Relaxed structures from a DFT study of B on Zn's site in ZnS (F-43m)

They can include metastable forms and reference structures, such as a clean host or a free molecule. Learned potentials proposed many of the starting structures, and made any amorphous part.

A periodic cell (BS27Zn26, charge +1), relaxed in r2SCAN:
54
Lattice="-8.0852 0 8.0852 0 8.0852 8.0852 -8.0852 8.0852 0" pbc="T T T"
Zn -2.656 2.678 0.029
Zn -5.406 5.427 0.026
Zn -2.663 0.052 2.663
Zn -5.378 2.712 2.683
Zn -0.031 2.688 2.667
Zn -8.044 5.433 2.657
Zn -5.406 8.069 2.664
S -4.035 4.043 4.037
S -6.734 6.752 4.042
S -9.416 9.433 4.044
Zn -5.406 0.057 5.4
Zn -8.035 2.711 5.38
Zn -2.687 2.709 5.38
Zn -10.777 5.404 5.381
Zn -5.375 5.404 5.375
Zn -0.029 5.425 5.405
Zn -8.078 8.095 5.402
Zn -2.653 8.07 5.419
S -6.733 4.06 6.731
S -9.429 6.74 6.728
S -4.04 6.751 6.735
S -12.111 9.435 6.736
S -6.727 9.439 6.729
S -9.418 12.125 6.738
Zn -5.41 2.683 8.037
Zn -2.663 5.426 8.044
Zn -8.08 5.419 8.075
B -16.16 8.079 8.08
Zn -10.757 8.096 8.078
Zn -5.402 8.093 8.079
Zn -8.079 10.771 8.078
S -15.008 9.246 9.232
S -9.242 15.014 9.241
S -9.42 4.058 9.422
S -6.731 6.739 9.429
S -12.112 6.752 9.422
S -9.43 9.441 9.429
S -4.041 9.433 9.416
S -12.123 12.133 9.41
S -6.738 12.125 9.416
Zn -10.78 5.398 10.779
Zn -5.382 5.404 10.773
Zn -8.082 8.095 10.755
Zn -10.777 10.794 10.772
S -9.422 6.75 12.113
S -12.117 9.427 12.125
S -6.737 9.439 12.107
S -14.825 12.135 12.121
S -9.416 12.141 12.112
S -12.121 14.845 12.12
Zn -13.468 10.794 13.471
S -12.117 12.133 14.831
S -9.226 9.25 15.009
S -14.999 15.015 15.001

A periodic cell (BS27Zn26, charge -1), relaxed in r2SCAN with forces of up to 0.11 eV/Å left:
54
Lattice="-8.0852 0 8.0852 0 8.0852 8.0852 -8.0852 8.0852 0" pbc="T T T"
Zn -5.361 2.761 2.603
S -4.024 4.097 3.986
S -6.776 6.741 3.999
S -9.441 9.444 3.986
Zn -2.655 2.761 5.336
Zn -5.371 5.477 5.331
Zn -8.095 8.111 5.35
Zn -2.692 8.092 5.432
Zn -5.419 10.796 5.378
Zn -7.5 2.248 5.838
S -9.446 6.758 6.706
S -6.757 9.431 6.738
S -12.099 9.487 6.675
S -9.433 12.187 6.725
S -6.628 4.176 6.761
S -4.056 6.705 6.757
B -7.712 0.785 7.291
Zn -8.076 5.447 8.043
Zn -10.777 8.147 8.036
Zn -5.338 2.758 8.086
Zn -5.386 8.09 8.079
Zn -8.092 10.827 8.065
Zn -2.687 10.751 8.08
Zn -10.762 13.522 8.188
S -14.969 9.397 9.116
S -9.45 4.088 9.371
S -6.732 6.734 9.436
S -12.159 6.8 9.371
S -4.052 9.414 9.448
S -9.441 9.468 9.416
S -6.771 12.175 9.423
S -12.099 12.084 9.512
S -9.396 14.676 9.577
Zn -8.122 2.686 10.669
Zn -10.795 5.462 10.72
Zn -13.608 8.11 10.66
Zn -8.069 8.138 10.733
Zn -10.756 16.074 10.732
Zn -13.473 13.471 10.791
Zn -10.734 10.79 10.909
Zn -8.227 13.313 10.948
S -6.616 9.42 11.991
S -9.445 6.806 12.083
S -12.198 9.389 12.122
S -14.88 12.135 12.112
S -12.093 14.747 12.166
S -9.329 11.859 12.402
Zn -5.337 8.083 13.41
Zn -8.116 5.503 13.482
Zn -10.729 13.36 13.478
S -14.966 15.133 14.846
S -12.195 12.136 14.86
S -9.612 8.869 15.394
Zn -13.607 13.603 16.15

A periodic cell (BS27Zn26, charge -3), relaxed in r2SCAN with forces of up to 0.12 eV/Å left:
54
Lattice="-8.0852 0 8.0852 0 8.0852 8.0852 -8.0852 8.0852 0" pbc="T T T"
Zn -2.752 5.407 2.676
S -4.135 4.024 3.973
S -6.805 6.76 3.957
S -9.474 9.462 3.975
Zn -2.786 2.693 5.335
Zn -5.56 5.327 5.291
Zn -8.142 8.1 5.327
Zn -13.287 7.576 5.809
Zn -2.452 7.673 5.804
S -4.313 6.569 6.742
S -9.43 6.739 6.733
S -6.781 9.437 6.69
S -9.52 12.1 6.684
S -6.759 4.016 6.752
S -12.146 9.481 6.75
B -1.046 7.776 7.309
S -8.875 1.583 7.357
Zn -13.194 5.899 7.51
Zn -2.84 5.324 8.049
Zn -10.715 2.666 8.105
Zn -8.104 5.373 8.098
Zn -10.805 8.13 8.088
Zn -5.473 8.068 8.058
Zn -8.099 10.855 8.065
Zn -13.537 10.73 8.168
S -9.577 14.988 9.098
S -6.697 12.225 9.266
S -9.386 9.434 9.43
S -4.139 9.472 9.36
S -9.426 4.077 9.52
S -6.745 6.702 9.462
S -12.119 6.793 9.47
S -12.106 12.043 9.507
S -14.699 9.429 9.631
Zn -8.082 13.624 10.477
Zn -2.723 8.138 10.63
Zn -5.575 10.795 10.72
Zn -8.075 8.085 10.835
Zn -16.063 10.822 10.798
Zn -13.426 13.47 10.81
Zn -13.323 8.19 10.923
Zn -10.728 10.72 10.884
S -11.984 14.812 12.007
S -9.431 6.653 12.053
S -9.288 12.14 12.052
S -6.67 9.327 12.174
S -14.749 12.154 12.237
S -11.874 9.312 12.372
Zn -10.714 13.432 13.395
Zn -8.053 10.641 13.489
Zn -13.35 10.729 13.486
Zn -16.152 13.531 13.527
S -11.971 12.041 14.794
S -15.496 15.107 15.008

A periodic cell (BS27Zn26, charge -2, atomic moments summing to 0.5 μB), relaxed in r2SCAN with forces of up to 0.16 eV/Å left:
54
Lattice="-8.0852 0 8.0852 0 8.0852 8.0852 -8.0852 8.0852 0" pbc="T T T"
Zn -5.361 2.758 2.602
S -4.022 4.098 3.984
S -6.776 6.746 4
S -9.44 9.446 3.984
Zn -2.654 2.76 5.335
Zn -5.363 5.485 5.326
Zn -8.101 8.113 5.347
Zn -7.599 2.309 5.781
S -9.441 6.752 6.721
S -6.754 9.424 6.739
S -12.102 9.489 6.676
S -9.437 12.186 6.724
S -6.613 4.195 6.756
S -4.048 6.707 6.756
B -7.767 0.862 7.251
S -1.571 8.844 7.355
Zn -10.8 8.133 8.044
Zn -5.347 2.764 8.086
Zn -8.072 5.43 8.062
Zn -5.38 8.087 8.084
Zn -8.093 10.831 8.06
Zn -2.677 10.75 8.072
Zn -10.752 13.517 8.187
S -15.014 9.415 9.028
S -9.449 4.084 9.394
S -6.719 6.724 9.447
S -12.198 6.795 9.366
S -9.433 9.449 9.412
S -6.768 12.169 9.421
S -4.05 9.409 9.458
S -12.083 12.074 9.511
S -9.394 14.654 9.605
Zn -13.654 8.172 10.644
Zn -8.053 2.66 10.661
Zn -10.799 5.48 10.715
Zn -10.75 16.073 10.742
Zn -8.064 8.124 10.753
Zn -13.467 13.442 10.806
Zn -10.722 10.765 10.91
Zn -8.2 13.295 10.958
S -6.607 9.421 11.987
S -9.431 6.787 12.104
S -12.175 9.383 12.132
S -14.867 12.114 12.116
S -12.089 14.741 12.172
S -9.317 11.846 12.407
Zn -5.351 8.076 13.421
Zn -8.031 5.501 13.522
Zn -10.747 8.116 13.528
Zn -13.491 10.795 13.461
Zn -10.723 13.352 13.49
S -12.169 12.119 14.857
S -15.003 15.195 14.851
Zn -13.654 13.605 16.071

A periodic cell (BS27Zn26, atomic moments summing to 0.5 μB), relaxed in r2SCAN with forces of up to 0.12 eV/Å left:
54
Lattice="-8.0852 0 8.0852 0 8.0852 8.0852 -8.0852 8.0852 0" pbc="T T T"
Zn -5.434 5.436 0.032
Zn -2.661 2.654 0.053
Zn -5.435 8.057 2.647
Zn -0.05 2.649 2.66
Zn -5.378 2.731 2.66
S -4.03 4.059 4.028
S -6.76 6.732 4.019
S -9.452 9.407 4.028
Zn -5.373 0.055 5.374
Zn -8.04 2.689 5.4
Zn -2.663 2.729 5.369
Zn -5.376 5.429 5.367
Zn -0.033 5.439 5.442
Zn -8.084 8.094 5.378
Zn -2.65 8.051 5.434
Zn -5.394 10.779 5.391
S -6.714 4.07 6.719
S -9.432 6.736 6.73
S -6.741 9.427 6.74
S -12.096 9.458 6.713
S -4.028 6.725 6.756
S -9.443 12.151 6.76
B -7.642 0.418 7.646
Zn -5.39 2.698 8.04
Zn -8.064 5.413 8.064
Zn -10.76 8.116 8.062
Zn -5.383 8.092 8.08
Zn -8.084 10.797 8.078
Zn -10.78 13.496 8.182
S -14.939 9.324 9.173
S -9.415 4.058 9.418
S -6.726 6.733 9.435
S -12.11 6.759 9.413
S -9.428 9.442 9.434
S -4.036 9.412 9.449
S -6.764 12.151 9.436
S -9.431 14.836 9.424
S -12.165 12.089 9.456
Zn -10.774 5.406 10.773
Zn -8.06 8.112 10.762
Zn -10.79 10.774 10.796
Zn -13.493 13.46 10.796
Zn -8.185 13.497 10.771
Zn -10.779 16.076 10.767
S -9.412 6.755 12.111
S -12.132 9.393 12.136
S -6.712 9.457 12.099
S -14.864 12.11 12.14
S -9.444 12.083 12.171
S -12.159 14.791 12.164
Zn -10.79 13.458 13.491
S -12.137 12.108 14.862
S -14.913 15.085 14.915
S -9.188 9.309 14.955

A periodic cell (BS27Zn26, atomic moments summing to 0.5 μB), relaxed in r2SCAN with forces of up to 0.10 eV/Å left:
54
Lattice="-8.0852 0 8.0852 0 8.0852 8.0852 -8.0852 8.0852 0" pbc="T T T"
Zn -2.659 2.617 0.076
Zn -5.451 5.426 0.057
Zn -0.06 2.632 2.692
Zn -5.394 2.701 2.699
Zn -2.698 5.387 2.711
Zn -5.467 8.046 2.671
S -4.041 4.041 4.052
S -6.775 6.706 4.051
S -9.46 9.387 4.06
Zn -5.385 0.029 5.406
Zn -8.06 2.673 5.431
Zn -5.39 5.403 5.395
Zn -8.098 8.07 5.411
Zn -10.765 10.793 5.398
Zn -5.412 10.757 5.421
Zn -0.047 5.43 5.477
Zn -2.664 8.04 5.476
S -12.108 9.438 6.749
S -6.732 4.049 6.752
S -9.454 6.709 6.753
S -4.044 6.704 6.786
S -6.758 9.408 6.773
S -9.452 12.126 6.785
B -7.747 0.296 7.775
Zn -5.404 2.68 8.078
Zn -8.085 5.395 8.091
Zn -10.779 8.086 8.092
Zn -5.404 8.068 8.111
Zn -8.101 10.774 8.112
Zn -10.802 13.46 8.21
S -14.957 9.298 9.202
S -9.426 4.029 9.446
S -12.133 6.736 9.45
S -6.747 6.708 9.466
S -9.455 9.42 9.462
S -4.055 9.393 9.471
S -12.188 12.06 9.491
S -6.764 12.124 9.461
S -9.481 14.78 9.494
Zn -8.085 8.09 10.787
Zn -10.815 10.747 10.829
Zn -13.516 13.435 10.828
Zn -8.196 13.452 10.809
Zn -10.811 16.06 10.811
S -9.432 6.736 12.149
S -6.739 9.427 12.133
S -12.156 9.365 12.17
S -14.883 12.091 12.179
S -9.471 12.055 12.207
S -12.183 14.761 12.199
Zn -10.819 13.427 13.528
S -12.159 12.074 14.903
S -9.184 9.284 14.978
S -14.93 15.067 14.951

A periodic cell (BS27Zn26, atomic moments summing to 0.5 μB), relaxed in r2SCAN with forces of up to 0.27 eV/Å left:
54
Lattice="-8.0852 0 8.0852 0 8.0852 8.0852 -8.0852 8.0852 0" pbc="T T T"
Zn -2.671 2.66 0.076
B -0.247 0.2 0.316
Zn -8.038 5.414 2.684
Zn -5.427 8.026 2.68
Zn -10.774 8.099 2.747
Zn -8.11 10.755 2.73
Zn -5.401 2.691 2.752
Zn -2.696 5.392 2.752
S -4.042 4.029 4.099
S -6.739 6.722 4.096
S -9.434 9.423 4.112
Zn -10.738 5.333 5.411
Zn -5.386 5.373 5.44
Zn -8.088 8.084 5.449
Zn -5.347 10.73 5.408
Zn -8.024 2.606 5.475
Zn -2.619 8.019 5.477
Zn -10.779 10.782 5.457
S -6.738 4.016 6.795
S -9.428 6.705 6.776
S -4.038 6.723 6.791
S -12.116 9.38 6.763
S -6.721 9.416 6.779
S -9.392 12.12 6.763
Zn -8.087 5.385 8.14
Zn -10.776 8.061 8.133
Zn -5.392 8.082 8.14
Zn -13.502 10.693 8.076
Zn -8.074 10.777 8.126
Zn -10.712 13.498 8.082
S -15.068 9.273 9.353
S -12.086 12.065 9.42
S -9.317 15.047 9.374
S -9.434 4.038 9.488
S -12.127 6.692 9.457
S -6.715 6.702 9.481
S -9.403 9.394 9.465
S -4.053 9.421 9.492
S -6.711 12.116 9.457
Zn -8.071 8.058 10.83
Zn -10.751 10.739 10.815
Zn -13.431 13.419 10.787
S -14.773 12.046 12.119
S -12.066 14.747 12.124
S -9.391 6.689 12.183
S -12.092 9.347 12.153
S -6.705 9.375 12.18
S -9.365 12.069 12.152
Zn -16.045 13.457 13.502
Zn -13.443 16.044 13.505
S -12.065 12.046 14.839
S -14.774 14.779 14.831
S -9.287 9.267 15.124
Zn -13.455 13.454 16.117

A periodic cell (BS64Zn63, charge +1), relaxed in r2SCAN:
128
Lattice="-10.7802 0 10.7802 0 10.7802 10.7802 -10.7802 10.7802 0" pbc="T T T"
Zn -2.652 2.659 0.037
Zn -8.121 8.128 0.038
Zn -2.659 0.044 2.659
Zn -5.393 2.7 2.697
Zn -0.04 2.666 2.662
Zn -8.082 5.389 2.697
Zn -2.699 5.396 2.699
Zn -10.74 8.129 2.653
Zn -5.386 8.083 2.699
Zn -8.122 10.748 2.654
S -4.04 4.039 4.042
S -6.738 6.738 4.041
S -9.438 9.443 4.045
S -12.117 12.119 4.046
Zn -5.389 0.002 5.388
Zn -8.082 2.701 5.384
Zn -2.698 2.699 5.394
Zn -10.781 5.396 5.384
Zn -5.39 5.391 5.39
Zn -13.472 8.09 5.384
Zn -8.081 8.085 5.392
Zn -2.698 8.083 5.387
Zn -10.778 10.782 5.413
Zn -8.086 13.473 5.387
S -6.738 4.04 6.739
S -9.434 6.741 6.738
S -4.04 6.737 6.74
S -12.13 9.428 6.738
S -6.738 9.434 6.739
S -14.82 12.125 6.74
S -9.427 12.13 6.74
S -12.125 14.819 6.74
Zn -8.117 0.044 8.115
Zn -10.738 2.669 8.112
Zn -5.386 2.699 8.082
Zn -13.472 5.389 8.089
Zn -8.081 5.397 8.08
Zn -2.697 5.388 8.082
Zn -16.173 8.089 8.087
Zn -10.779 8.091 8.088
Zn -5.392 8.084 8.081
Zn -0.039 8.126 8.122
Zn -13.471 10.782 8.088
Zn -8.087 10.781 8.088
Zn -2.648 10.751 8.129
Zn -10.78 13.473 8.089
Zn -8.087 16.176 8.088
S -9.44 4.048 9.44
S -12.131 6.74 9.428
S -6.739 6.74 9.433
S -14.821 9.428 9.428
S -9.431 9.432 9.432
S -4.043 9.442 9.438
S -17.514 12.12 9.441
S -12.126 12.126 9.433
S -6.737 12.131 9.428
S -14.819 14.819 9.434
S -9.428 14.82 9.429
S -12.118 17.514 9.44
Zn -8.12 2.663 10.74
Zn -2.656 8.126 10.739
Zn -16.171 5.392 10.778
Zn -10.78 5.419 10.779
Zn -5.388 5.393 10.778
Zn -13.473 8.09 10.781
Zn -8.088 8.09 10.779
B -21.557 10.78 10.779
Zn -16.145 10.782 10.78
Zn -10.779 10.781 10.78
Zn -5.412 10.781 10.778
Zn -13.47 13.473 10.779
Zn -8.087 13.473 10.78
Zn -10.779 16.149 10.779
S -20.407 11.936 11.931
S -11.932 20.408 11.934
S -12.118 4.049 12.119
S -14.82 6.739 12.126
S -9.428 6.739 12.131
S -17.511 9.442 12.121
S -12.128 9.432 12.127
S -6.737 9.429 12.13
S -14.82 12.131 12.131
S -9.432 12.127 12.127
S -4.044 12.12 12.117
S -17.55 14.788 12.113
S -12.13 14.821 12.131
S -6.739 14.82 12.125
S -9.439 17.515 12.118
S -14.785 17.554 12.112
Zn -8.088 5.388 13.472
Zn -10.781 8.09 13.471
Zn -5.386 8.089 13.471
Zn -13.473 10.78 13.471
Zn -8.088 10.782 13.47
Zn -16.173 13.474 13.472
Zn -10.779 13.473 13.47
Zn -13.472 16.176 13.47
S -12.124 6.739 14.822
S -14.82 9.434 14.821
S -9.429 9.428 14.82
S -17.552 12.112 14.787
S -12.132 12.13 14.819
S -6.74 12.126 14.819
S -20.224 14.787 14.79
S -14.821 14.822 14.822
S -9.434 14.82 14.818
S -17.518 17.518 14.821
S -12.113 17.555 14.783
S -14.787 20.226 14.786
Zn -10.781 10.781 16.144
Zn -8.088 8.089 16.173
Zn -16.168 10.784 16.172
Zn -13.473 13.472 16.172
Zn -21.558 16.173 16.173
Zn -16.17 16.172 16.17
S -12.12 9.442 17.513
S -9.441 12.12 17.511
S -17.518 14.821 17.519
S -12.114 14.79 17.549
S -14.82 17.517 17.517
S -14.784 12.112 17.555
S -20.226 17.554 17.556
S -17.551 20.224 17.551
Zn -16.164 13.475 18.868
S -14.786 14.786 20.228
S -17.553 17.555 20.227
S -11.926 11.937 20.406
S -20.403 20.409 20.405

A periodic cell (BS64Zn63, charge -1), relaxed in r2SCAN:
128
Lattice="-10.7802 0 10.7802 0 10.7802 10.7802 -10.7802 10.7802 0" pbc="T T T"
Zn -8.24 10.771 2.577
S -4.041 4.057 4.032
S -6.747 6.758 4.023
S -9.478 9.421 4.024
S -12.142 12.109 4.009
Zn -8.041 2.734 5.327
Zn -2.684 2.694 5.359
Zn -5.386 5.422 5.365
Zn -0.004 5.394 5.389
Zn -8.114 8.104 5.365
Zn -16.169 10.765 5.403
Zn -10.807 10.778 5.376
Zn -5.434 10.794 5.384
Zn -8.119 13.463 5.38
S -6.721 4.07 6.716
S -9.443 6.741 6.721
S -4.038 6.75 6.725
S -12.142 9.419 6.741
S -6.757 9.423 6.735
S -14.811 12.134 6.726
S -9.456 12.114 6.744
S -12.137 14.828 6.735
Zn -5.372 2.726 8.063
Zn -2.681 5.426 8.091
Zn -8.045 5.458 8.055
Zn -10.785 8.076 8.084
Zn -5.394 8.087 8.087
Zn -13.48 10.776 8.082
Zn -8.097 10.773 8.09
Zn -10.793 13.478 8.085
Zn -5.406 13.453 8.111
Zn -8.12 16.184 8.1
Zn -2.68 10.744 8.157
Zn -10.188 2.237 8.546
S -12.142 6.735 9.432
S -14.833 9.433 9.437
S -9.442 9.422 9.442
S -12.138 12.125 9.436
S -17.502 12.16 9.402
S -14.808 14.838 9.43
S -9.456 14.817 9.446
S -9.323 4.176 9.469
S -6.715 6.748 9.453
S -4.079 9.374 9.469
S -6.756 12.102 9.458
S -12.139 17.556 9.453
B -10.407 0.778 10.002
Zn -8.05 2.741 10.792
Zn -10.779 5.416 10.773
Zn -13.48 8.089 10.776
Zn -8.086 8.08 10.791
Zn -16.186 10.806 10.758
Zn -10.786 10.781 10.784
Zn -5.395 10.754 10.809
Zn -2.681 13.41 10.821
Zn -13.479 13.481 10.788
Zn -8.096 13.474 10.788
Zn -16.17 16.16 10.802
Zn -10.805 16.189 10.785
Zn -5.434 16.182 10.768
Zn -8.241 18.989 10.792
Zn -13.467 18.888 10.897
S -20.362 12.075 11.83
S -12.145 4.062 12.103
S -9.432 6.734 12.148
S -14.852 6.751 12.111
S -12.132 9.43 12.132
S -17.556 9.463 12.099
S -14.833 12.126 12.129
S -9.441 12.121 12.139
S -12.14 14.822 12.142
S -6.757 14.828 12.136
S -9.477 17.539 12.139
S -6.744 9.4 12.162
S -4.077 12.093 12.185
S -17.493 14.806 12.182
S -14.838 17.463 12.181
S -12.112 20.1 12.243
Zn -10.82 2.635 13.372
Zn -13.493 5.41 13.457
Zn -16.199 8.115 13.451
Zn -10.78 8.085 13.479
Zn -13.479 10.789 13.475
Zn -8.086 10.773 13.484
Zn -16.166 13.444 13.53
Zn -10.784 13.48 13.488
Zn -5.394 13.476 13.474
Zn -13.498 16.126 13.542
Zn -18.878 16.151 13.496
Zn -8.113 16.199 13.459
Zn -16.175 18.828 13.515
Zn -13.466 21.446 13.456
Zn -10.896 18.768 13.576
S -12.138 6.741 14.822
S -9.434 9.416 14.829
S -14.85 9.451 14.813
S -17.608 12.089 14.773
S -12.142 12.133 14.828
S -6.716 12.113 14.812
S -20.259 14.777 14.787
S -9.442 14.841 14.82
S -14.817 14.755 14.907
S -17.531 17.476 14.865
S -14.84 20.162 14.879
S -12.146 17.379 14.963
Zn -13.489 8.11 16.156
Zn -10.78 10.796 16.151
Zn -16.178 16.129 16.216
Zn -13.5 18.802 16.217
Zn -18.877 18.85 16.19
Zn -13.413 13.47 16.303
Zn -10.824 16.011 16.333
S -9.32 12.097 17.385
S -12.142 9.461 17.503
S -17.565 14.795 17.547
S -17.491 20.16 17.534
S -14.835 12.085 17.565
S -14.816 17.435 17.588
S -20.258 17.556 17.563
S -12.004 14.602 17.744
Zn -8.044 10.775 18.818
Zn -10.816 8.193 18.929
Zn -13.409 16.045 18.878
Zn -16.166 18.814 18.9
S -14.834 14.779 20.256
S -17.609 17.571 20.251
S -20.355 20.513 20.261
S -12.314 11.566 20.781

A periodic cell (BS64Zn63, atomic moments summing to 0.5 μB), relaxed in r2SCAN:
128
Lattice="-10.7802 0 10.7802 0 10.7802 10.7802 -10.7802 10.7802 0" pbc="T T T"
Zn -5.392 5.39 0.003
Zn -2.64 2.616 0.055
Zn -8.166 8.144 0.053
Zn -0.05 2.616 2.646
Zn -8.17 10.733 2.639
Zn -5.382 2.693 2.692
Zn -2.695 5.389 2.698
Zn -5.392 8.087 2.697
S -4.041 4.047 4.044
S -6.739 6.742 4.042
S -9.466 9.414 4.037
S -12.148 12.097 4.039
Zn -8.075 2.715 5.376
Zn -2.69 2.693 5.385
Zn -5.389 5.401 5.391
Zn -8.093 8.097 5.382
Zn -2.694 8.087 5.395
Zn -10.789 10.774 5.392
Zn -5.392 10.782 5.397
Zn -8.103 13.458 5.397
Zn -10.777 16.171 5.397
S -6.734 4.052 6.74
S -9.434 6.738 6.733
S -4.038 6.742 6.743
S -12.137 9.424 6.749
S -6.742 9.435 6.744
S -14.822 12.129 6.736
S -9.444 12.115 6.748
S -12.124 14.82 6.743
Zn -8.082 0.045 8.086
Zn -10.74 2.696 8.09
Zn -5.37 2.715 8.081
Zn -8.078 5.412 8.083
Zn -10.783 8.081 8.086
Zn -5.38 8.098 8.095
Zn -13.481 10.781 8.088
Zn -8.092 10.775 8.095
Zn -10.785 13.471 8.093
Zn -5.392 13.458 8.107
Zn -13.461 16.186 8.094
Zn -8.1 16.171 8.104
Zn -0.049 8.143 8.171
Zn -2.635 10.732 8.174
S -9.424 4.066 9.428
S -12.135 6.731 9.435
S -6.729 6.74 9.439
S -14.828 9.426 9.436
S -9.438 9.423 9.441
S -17.49 12.141 9.425
S -12.133 12.123 9.441
S -6.744 12.114 9.448
S -14.816 14.835 9.438
S -9.442 14.817 9.445
S -4.033 9.413 9.47
S -12.144 17.528 9.47
B -10.337 0.435 10.344
Zn -8.085 2.696 10.745
Zn -10.775 5.4 10.778
Zn -13.474 8.088 10.781
Zn -8.085 8.082 10.786
Zn -16.162 10.79 10.777
Zn -10.782 10.779 10.784
Zn -5.389 10.773 10.793
Zn -13.479 13.478 10.784
Zn -8.091 13.471 10.787
Zn -16.181 16.162 10.794
Zn -10.787 16.172 10.79
Zn -13.469 18.874 10.89
S -20.326 12.015 11.875
S -12.118 4.039 12.124
S -14.82 6.739 12.13
S -9.432 6.73 12.139
S -17.519 9.442 12.123
S -12.131 9.429 12.134
S -6.746 9.425 12.142
S -14.827 12.128 12.137
S -9.438 12.123 12.136
S -17.538 14.802 12.131
S -12.134 14.814 12.139
S -6.74 14.819 12.127
S -9.465 17.527 12.148
S -12.132 20.215 12.135
S -4.036 12.098 12.151
S -14.855 17.483 12.168
Zn -10.779 8.088 13.477
Zn -13.474 10.783 13.478
Zn -8.086 10.781 13.484
Zn -16.194 13.458 13.485
Zn -10.781 13.477 13.484
Zn -18.881 16.149 13.486
Zn -13.499 16.143 13.502
Zn -8.092 16.185 13.465
Zn -16.196 18.843 13.502
Zn -10.887 18.874 13.471
Zn -13.473 21.458 13.475
S -12.125 6.738 14.825
S -14.821 9.434 14.825
S -9.433 9.425 14.834
S -17.577 12.094 14.79
S -12.134 12.128 14.833
S -6.732 12.128 14.825
S -20.242 14.764 14.792
S -9.433 14.833 14.823
S -14.851 14.784 14.854
S -17.551 17.49 14.855
S -12.164 17.484 14.858
S -14.858 20.176 14.863
Zn -10.773 10.79 16.168
Zn -13.483 13.458 16.198
Zn -16.189 16.151 16.194
Zn -10.793 16.162 16.183
Zn -13.499 18.842 16.201
Zn -18.881 18.86 16.196
Zn -16.182 21.553 16.185
S -12.119 9.441 17.524
S -9.42 12.142 17.496
S -17.537 14.8 17.542
S -12.127 14.802 17.542
S -17.54 20.212 17.543
S -14.785 12.094 17.583
S -14.851 17.49 17.559
S -20.244 17.554 17.58
Zn -13.483 16.148 18.886
Zn -16.193 18.862 18.886
S -14.788 14.763 20.249
S -17.575 17.553 20.249
S -11.869 12.015 20.332
S -20.321 20.471 20.327

A periodic cell (BS27Zn26, charge -1), relaxed in r2SCAN with forces of up to 0.16 eV/Å left:
54
Lattice="-8.0852 0 8.0852 0 8.0852 8.0852 -8.0852 8.0852 0" pbc="T T T"
B -0.695 0.525 0.689
Zn -2.147 0.669 2.146
Zn -5.464 8.024 2.646
Zn -2.721 5.389 2.713
Zn -8.09 10.77 2.709
S -4.065 4.008 4.061
S -6.763 6.694 4.057
S -9.412 9.473 4.152
Zn -5.409 5.353 5.402
Zn -8.107 8.049 5.418
Zn -5.375 10.741 5.374
Zn -10.826 10.756 5.446
Zn -2.653 8.013 5.46
S -9.451 6.678 6.731
S -12.161 9.349 6.722
S -6.729 9.391 6.732
S -9.412 12.079 6.713
S -6.76 4 6.759
S -4.06 6.685 6.762
Zn -8.111 5.373 8.107
Zn -10.795 8.046 8.078
Zn -5.417 8.042 8.107
Zn -13.531 10.659 8.052
Zn -8.083 10.752 8.084
Zn -2.706 10.759 8.089
Zn -10.741 13.431 8.057
S -9.24 14.774 9.223
S -15.066 9.281 9.324
S -12.159 6.686 9.416
S -9.426 9.374 9.425
S -4.153 9.465 9.416
S -12.134 12.038 9.394
S -6.716 12.086 9.412
S -9.459 4.038 9.456
S -6.733 6.674 9.451
Zn -8.063 13.447 10.741
Zn -8.082 8.043 10.792
Zn -10.775 10.735 10.777
Zn -5.452 10.756 10.82
Zn -13.38 13.47 10.813
S -11.994 14.846 11.989
S -12.124 9.342 12.125
S -9.398 12.045 12.136
S -14.774 12.084 12.093
S -9.419 6.682 12.154
S -6.725 9.348 12.157
Zn -10.823 13.473 13.382
Zn -13.419 15.945 13.41
Zn -8.053 10.667 13.525
Zn -16.07 13.456 13.501
S -12.09 12.08 14.778
S -14.815 14.817 14.809
S -9.326 9.269 15.056
Zn -13.5 13.45 16.066

A periodic cell (BS27Zn26, atomic moments summing to 0.5 μB), relaxed in r2SCAN with forces of up to 0.17 eV/Å left:
54
Lattice="-8.0852 0 8.0852 0 8.0852 8.0852 -8.0852 8.0852 0" pbc="T T T"
Zn -5.388 2.715 2.685
S -4.037 4.054 4.038
S -6.741 6.749 4.029
S -9.431 9.437 4.025
Zn -8.042 2.686 5.402
Zn -2.685 2.712 5.387
Zn -5.385 5.41 5.381
Zn -8.088 8.106 5.382
S -6.735 4.064 6.737
S -9.432 6.747 6.725
S -4.031 6.747 6.738
S -12.127 9.432 6.72
S -6.735 9.436 6.735
S -9.419 12.15 6.734
B -8.067 0.018 8.081
Zn -10.738 2.68 8.102
Zn -5.406 2.686 8.056
Zn -8.083 5.426 8.079
Zn -10.777 8.105 8.071
Zn -5.385 8.103 8.084
Zn -8.084 10.795 8.078
Zn -10.733 13.534 8.101
S -15.003 9.268 9.225
S -9.257 15.032 9.254
S -9.42 4.061 9.425
S -12.125 6.746 9.416
S -6.727 6.746 9.43
S -9.427 9.438 9.425
S -4.031 9.437 9.431
S -12.127 12.125 9.416
S -6.736 12.147 9.418
Zn -8.089 2.68 10.738
Zn -13.509 8.085 10.729
Zn -8.098 13.534 10.727
Zn -10.75 16.14 10.744
Zn -10.779 5.407 10.777
Zn -8.077 8.102 10.771
Zn -10.779 10.795 10.775
Zn -13.464 13.482 10.778
S -9.416 6.744 12.125
S -12.118 9.414 12.125
S -6.72 9.43 12.121
S -14.821 12.118 12.111
S -9.412 12.121 12.128
S -12.121 14.819 12.119
Zn -10.728 8.08 13.51
Zn -13.471 10.79 13.469
Zn -16.136 13.526 13.501
Zn -10.782 13.483 13.46
Zn -13.496 16.134 13.493
S -12.108 12.115 14.826
S -9.218 9.263 15.011
S -14.984 15.023 14.982
Zn -13.506 13.528 16.139
